Calculated properties

At the DFT (PBE) level, a (110) slab of CoFe (thickness: approx. 10 Å) shows a magnetization M of 2.24 μB/atom. At the DFT (PBE) level, a sheet of CrAsS4 (remark: not the ground state) shows a magnetization M of 0.50 μB/atom. According to r2SCAN+rVV10, the (001) surface of NiNbO4 (#13) (9.9 Å slab) has a magnetization M of 0.17 μB/atom. At the r2SCAN meta-GGA level, a (11-20) slab of ZrWC2 (ca. 9 Å thick, in the ordered crystal's own setting, outermost W sites occupied by Ti) shows a magnetization M of 0.00 μB/atom. According to r2SCAN meta-GGA, the (110) surface of europous oxide (EuO) (#225) (5.3 Å slab) has a magnetization M of 3.50 μB/atom. According to DFT (PBEsol), a (100) slab of manganese aluminum germanide (MnAlGe) (thickness: approx. 8 Å) has a magnetization M of 0.78 μB/atom. According to r2SCAN+D3(BJ), CrSiTe3 (R-3) has a magnetization M of 0.60 μB/atom. As measured, it has a saturation moment per atom of 0.56 μB (single crystal, 2 K, vibrating sample magnetometry). At the TPSS level, CoCu (P4/mmm) shows a magnetization M of 0.87 μB/atom. At the DFT (PBE) level, MnBiFeRuO6 (#146) (remark: not the ground state) shows a magnetization M of 0.77 μB/atom. At the HSE03 level, ilmenite NiTiO3 (R-3) (remark: not the ground state) shows a magnetization M of 0.40 μB/atom. As measured, it has a saturation moment per atom of 0.446 μB (in a saturating field, 1.5 K, pulsed-field magnetisation). According to DFT (PBE), the (111) surface of cobalt metal (Co) (#225) (12.2 Å slab) has a magnetization M of 1.68 μB/atom. At the r2SCAN meta-GGA level, the (100) surface of MnP-type iron(III) phosphide (#62) (10.2 Å slab) (remark: not the ground state) shows a magnetization M of 0.64 μB/atom. According to optB88-vdW, the (110) surface of B2 FeRh (Pm-3m) (12.8 Å film) has a magnetization M of 2.11 μB/atom. At the DFT (PBE) level, the (110) surface of L21 VMn2Al (10.1 Å slab) (remark: doubtful) shows a magnetization M of 0.66 μB/atom. According to DFT (PBE), the (110) surface of B2 HfCo (Pm-3m) (13.2 Å film) (remark: not the ground state) has a magnetization M of 0.24 μB/atom. According to DFT (PBE), V2CoNiSi2 (#115) has a magnetization M of 0.12 μB/atom. At the DFT (PBEsol) level, the (11-20) surface of Mn2STe (R3m) (6.3 Å film) shows a magnetization M of 2.33 μB/atom. At the DFT (PBE) level, the (001) surface of wolframite-type manganese(II) molybdate (7.5 Å slab) (remark: not the ground state) shows a magnetization M of 0.83 μB/atom. According to DFT-LDA, MnFeGaAs (#4) has a magnetization M of 0.74 μB/atom. At the DFT (PBE) level, the (110) surface of RhCoAl2 (P4/mmm) (8.3 Å film) shows a magnetization M of 0.08 μB/atom. According to r2SCAN meta-GGA, the (100) surface of NdAu2Si2 (#139) (4.3 Å slab) (remark: not the ground state) has a magnetization M of 0.68 μB/atom. At the DFT-LDA level, a 2D slab of rhombohedral chromic bromide (3 ML) shows a magnetization M of 0.75 μB/atom. At the DFT (PBEsol) level, a (110) slab of Ga2Cu (roughly 10 Å in thickness, outermost Ga sites occupied by Co) shows a magnetization M of 0.43 μB/atom. According to DFT (PBE), BaMoP2O8 (C2/m) has a magnetization M of 0.17 μB/atom.